HSE06 run on I1 Na1 Si1 Sr2 [P4mm], +2.25% shear strain between [100] and [001] finished: calculated lowest direct band-gap energy E_dir = 0.303 eV
PBE run on MoCrS4 [P-6m2], -1.2% biaxial strain in the (0001) plane finished: calculated lowest direct band-gap energy E_dir = 0.800 eV
HSE06@PBE run on S5 Se1 W3 [Cm], +3% biaxial strain in the (001) plane, other dimensions held finished: calculated lowest direct band-gap energy E_dir = 1.103 eV
rSCAN run on Ag4OS [P-43m] finished: calculated lowest direct band-gap energy E_dir = 1.138 eV
GW (G0W0 from PBE) run on Al2 Hf1 O6 Sr1 [P4/mmm] finished: calculated lowest direct band-gap energy E_dir = 4.392 eV
HSE06 run on Hg1 Mg1 Se2 [P3m1] finished: calculated lowest direct band-gap energy E_dir = 1.188 eV
HSE06@PBE run on β-sodium disulfide [P6₃/mmc], +1% biaxial strain in the (0001) plane finished: calculated lowest direct band-gap energy E_dir = 2.349 eV
HSE06@PBE run on NaYF₄ (sodium yttrium fluoride) [R-3m], on the lattice of NaInF4 finished: calculated lowest direct band-gap energy E_dir = 9.539 eV
PBE run on Hf1 O8 Zr3 [Pmm2] finished: calculated lowest direct band-gap energy E_dir = 4.229 eV
PBEsol+D3 run on Al3 As1 Sb2 [P3m1], +4.5% shear strain between [0001] and [1-100] finished: calculated lowest direct band-gap energy E_dir = 0.405 eV
GW (G0W0 from PBE) run on S1 Se1 Zn2 [P3m1] finished: calculated lowest direct band-gap energy E_dir = 2.477 eV
r²SCAN+rVV10 run on NaCuSe [P4/nmm] finished: calculated lowest direct band-gap energy E_dir = 0.578 eV
r2SCAN run on Mg2 Sb2 Sr1 [P-3m1] finished: calculated lowest direct band-gap energy E_dir = 2.028 eV
HSE06@PBE run on Cs1 F3 Tl1 [Fm-3m], +0.8% biaxial strain in the (110) plane finished: calculated lowest direct band-gap energy E_dir = 3.883 eV
GW (G0W0 from LDA) run on RbNbO3 [P4mm], on the lattice of KNbO3 finished: calculated lowest direct band-gap energy E_dir = 3.742 eV
HSE06 run on zinc-blende cadmium telluride finished: calculated lowest direct band-gap energy E_dir = 1.293 eV [experiment: band gap 1.5 eV (zinc blende)]
PBEsol+D3 run on Al2 As1 Sb1 [R3m] finished: calculated lowest direct band-gap energy E_dir = 0.427 eV
optB88-vdW run on Mg1 Te8 Zn7 [Pm], +2.4% uniaxial strain along [100] finished: calculated lowest direct band-gap energy E_dir = 1.156 eV
rev-vdW-DF2 run on Mo1 Se2 Te2 W1 [P3m1], +1.5% uniaxial strain along [11-20] finished: calculated lowest direct band-gap energy E_dir = 1.073 eV
HSE06@PBE run on K4PtPdC4 [P-3m1] finished: calculated lowest direct band-gap energy E_dir = 2.120 eV
HSE06@PBE run on Al1 As2 Ga1 [Cm], +1.5% uniaxial strain along [100] finished: calculated lowest direct band-gap energy E_dir = 1.721 eV
r2SCAN run on Ga1 In2 N5 Sc2 [R3m] finished: calculated lowest direct band-gap energy E_dir = 1.936 eV
HSE06@PBE run on Ge3 N8 Si3 [Cc], +1.2% biaxial strain in the (001) plane finished: calculated lowest direct band-gap energy E_dir = 4.500 eV
PBEsol run on In3 O6 Sc1 [Cm] finished: calculated lowest direct band-gap energy E_dir = 1.659 eV
PBE0@PBE run on Al4 Ga1 In1 N6 [P3m1] finished: calculated lowest direct band-gap energy E_dir = 3.283 eV
PBE run on Nb2 O10 Ta1 V1 [Pm], +1.5% uniaxial strain along [100], other dimensions held finished: calculated lowest direct band-gap energy E_dir = 2.138 eV
HSE06@PBE run on B2 Nb1 O8 Ta1 [I-4m2], +2% uniaxial strain along [110] finished: calculated lowest direct band-gap energy E_dir = 5.170 eV
HSE06@PBE run on Si2CO6 [C2], -2.4% uniaxial strain along [010] finished: calculated lowest direct band-gap energy E_dir = 8.738 eV
PBEsol0 run on F12 Hg1 Pt2 Zn1 [P-1] finished: calculated lowest direct band-gap energy E_dir = 4.500 eV
HSE06@PBE run on Al1 Ga2 N3 [Cm], +1.5% biaxial strain in the (001) plane finished: calculated lowest direct band-gap energy E_dir = 3.688 eV [experiment: Al1 Ga2 N3 (alloy, P63mc): band gap 4.09 eV (film, photoluminescence peak)]
GW (G0W0 from PBE) run on Al2 As1 P1 [Pmn2₁], +1.6% biaxial strain in the (001) plane finished: calculated lowest direct band-gap energy E_dir = 2.349 eV
PBE run on C5 Si4 Sn1 [P3m1] finished: calculated lowest direct band-gap energy E_dir = 2.537 eV